Simulation summary

compound; symmetry; case; method; remark; result; experiment
Ba2TiSnO6; Pmm2; -; GW (G0W0 from PBE); -; theoretical smallest direct gap 3.705 eV; -
La2Ru3Fe3Si4; P2/m; -; r2SCAN+rVV10; -; "density of states within about 0.4 eV of the Fermi level 0.575 states/eV per atom; spin polarisation near the Fermi level -35.73 %; largest spin moment on one atom 2.037 μB"; -
CoNi3Si8; Pm-3m; biaxial ε∥ = -1.5%, (111) plane; PBE; -; "lattice constant a 5.370 Å; density 4.930 g/cm³; mean distance to the nearest neighbour 2.311 Å; shortest distance from Ni to its first shell of neighbours 2.324 Å; longest distance from Ni to its first shell of neighbours 2.352 Å; strain normal to the (111) plane 0.938 %"; -
NiAgIn2; C2/m; -; r2SCAN; -; density of states within about 0.4 eV of the Fermi level 0.385 states/eV per atom; -
MgSnCSe; R3m; -; LDA; without LO-TO splitting; highest zone-center phonon frequency 649 cm-1; -
ScAlN2; R-3m; -; PBE; -; "lowest optical phonon at the zone centre (negative if imaginary) 205.2 cm⁻¹; mean electronic relative permittivity 8.042"; -
TeMoO6; P4/mmm; -; PET-MAD-S 1.6 (machine-learned potential); -; "shear modulus (Hill average) 127.6 GPa; Young's modulus (Hill average) 315.9 GPa; elastic constant C11 569.0 GPa; elastic constant C12 16.63 GPa; elastic constant C13 19.39 GPa; elastic constant C33 560.2 GPa"; -
PtRhAl4; P4/mmm; +1.5% [100] uniaxial strain; RPBE; -; density of states within about 0.2 eV of the Fermi level 0.422 states/eV per atom; -
Mg3Zn2CdS3Se3; P31m; -1.2% [0001] uniaxial strain; PBEsol; -; static dielectric constant 8.5; -
rocksalt GaN; Fm-3m; -; PBEsol; -; theoretical band gap 0.53 eV; GaN (wurtzite, P63mc): band gap = 3.4 eV (at Γ)
ordered Hf0.5Zr0.5N; P-3m1; -; r2SCAN; -; "lattice constant a 3.160 Å; lattice constant c 10.90 Å; density 10.49 g/cm³; mean distance to the nearest neighbour 2.269 Å; shortest distance from N to its first shell of neighbours 2.258 Å; longest distance from N to its first shell of neighbours 2.297 Å"; -
InBr; Cmcm; -; PBEsol; -; volume 30.3 Å³/atom; volume = 32.67 Å³/atom (diffraction)
InB3As4; R3m; at 3 GPa; MACE-MPA-0 (machine-learned potential); -; volume 16.5 Å³/atom; -
Ge2Si; Imm2; at 2 GPa; PBEsol; -; hole mass (harmonic mean over directions) 0.126 m_e; -
NaBiOTe; P4/nmm; -; optB88-vdW; -; theoretical band gap 0.25 eV; -
GaP; -; -; PBE+D3(BJ); -; "Poisson's ratio (Hill average) 0.255; Vickers hardness (empirical estimate) 7.592 GPa; longitudinal speed of sound in a polycrystal 6.150 km/s; transverse speed of sound in a polycrystal 3.525 km/s; elastic Debye temperature 424.9 K"; Poisson's ratio = 0.307 (zincblende), Knoop hardness = 964 kgf/mm² (zincblende), longitudinal speed of sound = 6.33 km/s, transverse speed of sound = 3.75 km/s, Debye temperature = 468 K (zincblende)
ordered Ga0.5Al0.5As; P3m1; biaxial ε∥ = +1.5%, (0001) plane; HSE06@PBE; -; theoretical smallest direct gap 1.336 eV; -
WMoTeSe3; P1; -1% uniaxial strain along [001]; GLLB-SC; -; hole mass (harmonic mean over directions) 1.153 m_e; -
CuGe2SnO5; P3m1; -; LDA (VWN); -; density of states within about 0.2 eV of the Fermi level 0.265 states/eV per atom; -
Cd3Al; I4/mmm; at 8 GPa; PET-MAD-S 1.6 (machine-learned potential); -; volume 18.4 Å³/atom; -
Cd4ZnHgTe6; Pm; +2.25% uniaxial strain along [010]; r2SCAN; -; mean electron effective mass 0.07 m_e; -
Cs5RbBr6; P2/m; with the lattice vectors of Cs5RbI6; AM05; doubtful; hole mass (harmonic mean over directions) 1.971 m_e; -
Fe4CoO5; I4/mmm; -; MACE-MPA-0 (machine-learned potential); -; bulk modulus 183 GPa; -
In3Ga2P4As; Imm2; -; PET-OMat-S (machine-learned potential); -; formation energy -0.28 eV/atom; -